DFT results

According to rev-vdW-DF2, HfPtTe4 (space group P2/m) has an energy of formation of -0.48 eV/atom.
According to PET-OMat-S (machine-learned potential), ordered Zr0.5Ti1.5NbN3 (space group P4/mmm) has an elastic constant C44 of 91.54 GPa, a Poisson's ratio (Hill average) of 0.290, a longitudinal speed of sound in a polycrystal of 8.106 km/s, a transverse speed of sound in a polycrystal of 4.407 km/s and an elastic Debye temperature of 666.6 K.
According to PBE+D3(BJ), W2O3S3 (space group Cmm2) (+1% uniaxial strain along [010], other dimensions held) has a computed band gap of 0.00 eV.
At the PBE level, VTaC2 (space group P-6) (-1.2% biaxial strain in the (11-20) plane) shows a lattice constant c of 5.813 Å, a density of 9.702 g/cm³, a mean distance to the nearest neighbour of 2.058 Å, a shortest distance from Ta to its first shell of neighbours of 2.134 Å, a longest distance from Ta to its first shell of neighbours of 2.229 Å and a strain normal to the (11-20) plane of 1.930 %.
According to r2SCAN, AsB3O6 (space group C2) (+3% uniaxial strain along [001]) has a lattice constant a of 6.947 Å, a lattice constant b of 5.091 Å, a lattice constant c of 6.468 Å, a density of 3.062 g/cm³, a mean distance to the nearest neighbour of 1.410 Å and a shortest distance from As to its first shell of neighbours of 1.766 Å.
According to EAM (force field), Co4Ni3Cu (space group Pmmm) (+3% uniaxial strain along [010]) has an energy relative to the unstrained cell of 3.473 meV/atom and a uniaxial stress, positive in tension of 3.425 GPa.
According to PBEsol, CdCoO3 (space group P4/mmm) (started as P4/mmm) has a volume of 10.2 Å³/atom.
According to r2SCAN, Rh3Pb2S2 (space group R-3m) (on the lattice of Rh3Pb2Se2) has a mean distance to the nearest neighbour of 2.498 Å and a mean distance from the S site to its 3 nearest neighbours of 2.328 Å.
According to PBEsol, Ba2HgCuO4 (space group P4/mmm) (+2.4% biaxial strain in the (100) plane) has a density of states within about 0.2 eV of the Fermi level of 0.091 states/eV per atom and a mean in-plane stress, positive in tension of 2.957 GPa.
At the MACE-MPA-0 (machine-learned potential) level, TiTaRu2 (space group P4/mmm) shows a shear modulus (Hill average) of 58.77 GPa, a Young's modulus (Hill average) of 162.2 GPa, an elastic constant C11 of 324.5 GPa, an elastic constant C12 of 159.5 GPa, an elastic constant C13 of 203.1 GPa and an elastic constant C33 of 249.2 GPa.
At the PBE level, Cs2LiSbBr6 (space group Amm2) shows a volume of 38.0 Å³/atom.
At the r2SCAN level, thorium diantimonide (space group P4/nmm) (+1.5% biaxial strain in the (110) plane) (remark: without LO-TO splitting) shows a top optical phonon of 141 cm-1.
At the PET-OMat-S (machine-learned potential) level, KCaWNbO6 (space group F-43m) shows a volume of 13.3 Å³/atom.
According to PBE+D3(BJ), AlB5N5Sb (space group Cm) has a density of 2.817 g/cm³, a mean distance to the nearest neighbour of 1.554 Å, a lattice constant a of 13.02 Å, a lattice constant b of 2.554 Å, a lattice constant c of 11.31 Å and a β of the conventional cell of 121.2 °.
According to BLYP, ordered In0.5Al0.5Sb (space group P-4m2) has an energy of formation of -0.30 eV/atom.
According to PBEsol, Ti4Si3Ge (space group P2/m) (-1% biaxial strain in the (001) plane) has a density of states within about 0.2 eV of the Fermi level of 0.545 states/eV per atom.
According to LDA, GeSi3 (space group P3m1) (at 1.5 GPa) has a computed smallest direct gap of 0.750 eV.
Experimentally, unstrained CeAlGe (I41md) has a = 4.282, c = 14.692 Å (295 K, powder X-ray diffraction). At the PBEsol level, CeAlGe (space group I41md) (+3% uniaxial strain along [100]) shows a lattice constant c of 14.63 Å, a density of 6.077 g/cm³, a mean distance to the nearest neighbour of 2.689 Å, a shortest distance from Al to its first shell of neighbours of 2.432 Å, a longest distance from Al to its first shell of neighbours of 2.457 Å and a mean transverse strain of -0.894 %.
At the MACE-MPA-0 (machine-learned potential) level, Ba2TiSnO6 (space group Pmm2) shows a volume of 14.0 Å³/atom.
At the Stillinger-Weber (force field) level, ordered ZnSe0.5Te0.5 (space group P3m1) (+1% biaxial strain in the (10-10) plane) shows an energy relative to the unstrained cell of 1.962 meV/atom and a mean in-plane stress, positive in tension of 1.210 GPa.
According to PET-OMat-S (machine-learned potential), BaSrCd4Sb4 (space group P2/m) has a bulk modulus of 36 GPa.
At the SevenNet-l3i5 (machine-learned potential) level, PbSi4C5 (space group R3m) shows a shear modulus (Hill average) of 100.7 GPa, a Young's modulus (Hill average) of 258.3 GPa, an elastic constant C11 of 352.7 GPa, an elastic constant C12 of 139.0 GPa, an elastic constant C13 of 106.8 GPa and an elastic constant C33 of 372.8 GPa.
According to PBE, ordered Ge0.25Si0.75O2 (space group P2/m) has a mean distance from the Ge site to its 6 nearest neighbours of 1.888 Å.
According to optB88-vdW, ordered FeSe0.25Te0.75 (space group P4mm) has a net moment of 1.00 μB/atom.
At the PBEsol level, Zn3SeTe2 (space group P3m1) shows a hole mass (harmonic mean over directions) of 0.223 m_e.
According to PBE0@PBE, CaPbHf2O6 (space group Amm2) has a computed band gap of 5.11 eV.
Experiment gives Ba2In2O5 (Ima2) an optical gap of 2.94 eV (at an unstated temperature, by diffuse reflectance spectroscopy, on a polycrystal). At the HSE06 level, brownmillerite barium indium oxide shows a computed band gap of 2.10 eV.
When CdSe (zincblende, F-43m) at ambient pressure is measured, the zone-centre TO phonon is 169 cm⁻¹ (300 K). According to r2SCAN, sphalerite-type cadmium(II) selenide (at 2 GPa) (remark: without LO-TO splitting) has a top optical phonon of 174 cm-1.
According to PBEsol, MoCoSiGe (space group Pmm2) (on the lattice of MoRuSiGe) has a density of states within about 0.4 eV of the Fermi level of 0.803 states/eV per atom, a spin polarisation near the Fermi level of -2.04 % and a largest spin moment on one atom of 0.309 μB.
At the rev-vdW-DF2 level, Zr2AsO (space group R-3m) (at 7.5 GPa) shows a density of states within about 0.2 eV of the Fermi level of 0.530 states/eV per atom and a mean Fermi velocity of 4.631 10⁵ m/s.
According to HSE06, Sb2Os2O7 (space group Fd-3m) has a computed smallest direct gap of 0.459 eV.
At the SevenNet-l3i5 (machine-learned potential) level, Sc2GaAlO6 (space group P-6m2) (-1.2% biaxial strain in the (0001) plane) shows a volume of 10.8 Å³/atom.